Simulation summary

Q: What does r²SCAN give for EuCu2O4 (space group I41/a)?
A: The elongation of the equilibrium crystal shape is 1.24, the flatness of the Wulff construction is 1, the weighted surface energy of the Wulff shape is 1.245 J m-2, the formation energy of a 5-nanometer particle is -1.531 eV atom⁻¹ and the sphericity of the equilibrium crystal shape is 0.91.

Q: What does r2SCAN+rVV10 give for ZrCuRbTe3 (space group Cmcm)?
A: The cell volume per atom is 30 Å³/atom.

Q: What does GGA-PBEsol give for UCo2 (space group Fd-3m)?
A: The E_f is -0.2 eV atom⁻¹.

Q: What does r2SCAN+rVV10 give for Ti8N5 (space group P-4m2)?
A: The magnetization M is 0.0 μ_B/atom.

Task: estimate the r²SCAN result for MoHfGe (space group Pnma).
Answer: calculated band-gap energy 0.0 eV

Q: What does r²SCAN give for Th2AsON (space group P3m1)?
A: The bulk modulus is 135 GPa.

Task: estimate the the study of doping limits (r2SCAN, against HSE06's band edges) result for barium antimonate (space group P-31m).
Answer: depth of the n-type pinning level below the bottom of the conduction band -0.79 eV

Q: What does r2SCAN+rVV10 give for BaK4I6 (space group Cmcm)?
A: The bulk modulus is 14 GPa.

Q: What does r²SCAN give for GaZnAgTe3 (space group Cm)?
A: The ε∞ (r2SCAN) is 9.46.

Q: What does HSE06+D3 give for InBiO4 (space group P2/c)?
A: The E_f is -1.2 eV atom⁻¹.

Q: What does r²SCAN give for Al17Ge6O40As (space group Pm) (no spin)?
A: The cell volume per atom is 11 Å³/atom.

Q: What does HSE06+MBD-FI give for IrTe2 (space group P-3m1) (scheme: MBD-FI, parts: layers)?
A: The exfoliation energy E_exf from HSE06 with the MBD-FI dispersion correction is 50.6 meV Å⁻².

Q: What does r²SCAN give for a neutral Pd vacancy in TbPd3Au2 (space group Cmmm) (Pd-rich)?
A: The energy of formation is 1.2 eV.

When GaSe (P-6m2) is measured, the formation enthalpy is -159 kJ/mol (298 K).
Task: estimate the rev-vdW-DF2 result for β-gallium(II) selenide.
Answer: E_f -0.6 eV atom⁻¹

Task: estimate the r²SCAN result for the (010) surface of Y3Ge7 (space group Cmmm).
Answer: surface energy per unit area 0.8 J m-2

Task: estimate the HSE result for Bi2Ra3O8 (space group R-3m).
Answer: calculated smallest direct band-gap energy Eg,dir 2.74 eV